PdTeSe (space group P3m1) by PET-OMAD-S (machine-learned potential) → V/N 21.3 Å³ per atom
SnPbSi2Ge4 (space group Fmm2) by PET-OMAD-S (machine-learned potential) → V/N 25.4 Å³ per atom
BaS3 (space group P-421m) by r2SCAN → V/N 25.1 Å³ per atom [measured: BaS3 (P21212): volume 24.16 Å³/atom (diffraction)]
MgZn2O3 (space group Cm) by PBEsol → V/N 11.9 Å³ per atom